Computed values

At the hybrid DFT (HSE06) level, V₂MoCrN₄ (space group P6̄m2) shows an average volume per atom of 8.6 Å³/atom.

At the vdW-DF-C09 level, CrPt₅ (space group Pm) (ε_[010] = +2.4%, uniaxial) shows a D(E) averaged from about 0.4 eV below to about 0.4 eV above E_F of 1.232 states/eV per atom and a maximum local spin moment of 2.670 Bohr magnetons.

At the vdW-DF level, Nb₃S₂Te₄ (space group P3m1) shows a calculated band gap of 0.00 eV.

At the GLLB-SC level, HfZr₂S₅Te (space group P1) (biaxial ε_∥ = +2%, (001) plane) shows a hole effective mass (harmonic mean over directions) of 0.946 m₀.

According to DFT (PBEsol), TiTaNi₅Pt (space group Pmm2) has a lowest optical phonon frequency at Γ (imaginary shown as negative) of 111.4 cm^-1.

At the MACE-MPA-0 (machine-learned potential) level, AgSn (space group Cmcm) shows an average volume per atom of 22.7 Å³/atom.

According to hybrid DFT (HSE06), VNiSi (space group P6̄2m) (remark: not the ground state) has a lowest optical phonon frequency at Γ (imaginary shown as negative) of 180.6 cm^-1.

According to TPSS, Cd5ZnS3Se3 (space group P3m1) (-0.75% biaxial strain in the (10-10) plane) has a hole effective mass (harmonic mean over directions) of 0.298 m₀.

According to r2SCAN+rVV10, C₃H₅N₃O₈ (space group Cmc2₁) (biaxial ε_∥ = -1.5%, (001) plane) has a calculated band gap of 4.04 eV.

In experiments on unstrained BaO (phase not stated), the electron mass is 0.86 m_e (500 to 700 K, polaron, Hall mobility). According to DFT (PBEsol), NiAs-type BaO (in the RaO lattice) has a CBM effective mass of 0.59 m₀.

According to DFT (r2SCAN), Bi₃RuSc₂O₉ (space group P3̄m1) (in the Bi₃RuFe₂O₉ lattice) has an average nearest-neighbour interatomic distance of 2.084 Å and a mean bond length between the Sc site and its 6 nearest neighbours of 2.026 Å.

According to DFT (PBEsol), Pd₂In₃ (space group P3̄m1) (+2.4% equibiaxial strain in (0001), other strain components zero) has a D(E) averaged from about 0.2 eV below to about 0.2 eV above E_F of 0.312 states/eV per atom and a half-trace of the in-plane stress tensor (compression negative) of 4.864 GPa.

As measured, C4H9N7 (P21/m) has a volume of 9.42 Å³/atom (273 K, diffraction). At the HSE06+D3(BJ) level, C4H9N7 (space group P21/m) shows an average volume per atom of 9.2 Å³/atom.

At the r2SCAN+rVV10 level, WSn₂S₄Se₂ (space group C2/m) shows an average volume per atom of 22.8 Å³/atom.

According to PET-OMat-S (machine-learned potential), Ir₂CoNiAl₄ (space group P4mm) has a bulk modulus of 194 GPa.

According to HSE06+BSE, AgTaO₃ (space group C2/m) has a binding energy of the lowest zero-momentum exciton of 0.591 eV and a BSE refractive index at 589 nm of 2.255.